First-principles data

Q: What does PET-MAD-S 1.6 (machine-learned potential) give for Cu2InGaTe4 (I-42m)?
A: The elastic constant C44 is 30.84 GPa, the Poisson's ratio (Hill average) is 0.312, the longitudinal speed of sound in a polycrystal is 3.626 km/s, the transverse speed of sound in a polycrystal is 1.894 km/s and the elastic Debye temperature is 205.8 K.

Q: What does PET-MAD-S 1.6 (machine-learned potential) give for Be3Cd3SeTe5 (P3m1)?
A: The bulk modulus is 46 GPa.

Q: What does r2SCAN meta-GGA give for Cr2MoFe (R-3m) (remark: doubtful)?
A: The magnetic moment is 0.00 μB per atom.

Task: estimate the PET-OMAD-S (machine-learned potential) result for TaNb3Au6 (Amm2).
Answer: transverse speed of sound in a polycrystal 1.845 km/s and elastic Debye temperature 240.8 K

Task: estimate the mBEEF result for CsSiO6I (P312) (remark: doubtful).
Answer: hole mass (harmonic mean over directions) 3.431 m_e

Task: estimate the DFT (PBEsol) result for Lu4Se5S (P-1).
Answer: theoretical smallest direct gap 1.295 eV

Task: estimate the MACE-MPA-0 (machine-learned potential) result for CsKPdSi2 (P-6m2).
Answer: volume 40.5 Å³ per atom

When SnO2 (P42/mnm) is measured, the volume is 11.91 Å³/atom (diffraction).
Q: What does WC give for stannic oxide (C2/m)?
A: The volume is 13.1 Å³ per atom.

Q: What does r2SCAN meta-GGA give for HfNi5 (Cmmm) (under biaxial strain of -3% in the (100) plane)?
A: The volume is 11.6 Å³ per atom.

Q: What does mBJ give for K3Ta2BiO9 (P-3m1) (under biaxial strain of +1.5% in the (0001) plane)?
A: The theoretical smallest direct gap is 2.620 eV.

Q: What does HSE06 hybrid DFT give for BaPdAs2 (Cmcm)?
A: The volume is 23.3 Å³ per atom.

Q: What does DFT-LDA give for NbRuIrCo (Pmmm) (under an applied pressure of 1.5 GPa)?
A: The density of states within about 0.2 eV of the Fermi level is 0.866 states/eV per atom and the mean Fermi velocity is 4.068 10⁵ m/s.

Task: estimate the r2SCAN meta-GGA result for TlAlO2 (P63/mmc).
Answer: density 8.725 g/cm³, mean distance to the nearest neighbour 2.058 Å, lattice constant a 2.940 Å, lattice constant c 13.39 Å and mean distance from the Tl site to its 2 nearest neighbours 2.405 Å

As measured, unstrained MnTe (P63/mmc) has a volume of 25.70 Å³/atom (300 K, diffraction).
Task: estimate the r2SCAN meta-GGA result for manganese(II) telluride (Cmc21) (under biaxial strain of +2.4% in the (100) plane).
Answer: volume 32.3 Å³ per atom

Q: What does WC give for PbGeO4 (P21/c) (remark: doubtful: the cell and its end members may not have kept one structure)?
A: The energy of mixing from PbO2 and GeO2 in the Pa-3 structure is -0.403 meV/atom.

Task: estimate the DFT (PBEsol) result for Ti3NbC2N2 (Cmmm).
Answer: density of states within about 0.2 eV of the Fermi level 0.361 states/eV per atom, shear modulus (Hill average) 208.8 GPa, Young's modulus (Hill average) 507.0 GPa, Poisson's ratio (Hill average) 0.214, longitudinal speed of sound in a polycrystal 9.739 km/s and transverse speed of sound in a polycrystal 5.874 km/s

Q: What does evGW0@r2SCAN give for H2GaCl5 (P1)?
A: The theoretical smallest direct gap is 8.311 eV.

When BeO (P63mc) is measured, the volume is 6.90 Å³/atom (diffraction).
Task: estimate the AM05 result for BeO (F-43m).
Answer: volume 6.9 Å³ per atom

Q: What does HSE06 hybrid DFT give for Ti4Ru (I4/m)?
A: The lowest optical phonon at the zone centre (negative if imaginary) is 80.56 cm⁻¹.

Task: estimate the RPA@r2SCAN result for sodium indate (I-42d).
Answer: formation energy -1.75 eV per atom

Q: What does DFT (PBEsol) give for AlB2P2As (I-4m2)?
A: The elastic constant C13 is 74.25 GPa, the elastic constant C33 is 247.9 GPa, the elastic constant C44 is 99.52 GPa, the Poisson's ratio (Hill average) is 0.211, the Vickers hardness (empirical estimate) is 13.37 GPa and the longitudinal speed of sound in a polycrystal is 8.399 km/s.

Q: What does r2SCAN meta-GGA give for NiLi7 (Fm-3m)?
A: The formation energy is 0.12 eV per atom.

Q: What does DFT (PBEsol) give for Ca2NbO4 (I4/mmm)?
A: The lowest optical phonon at the zone centre (negative if imaginary) is -63.99 cm⁻¹.

Task: estimate the HISS result for MoZnAl2 (I-4m2).
Answer: volume 14.4 Å³ per atom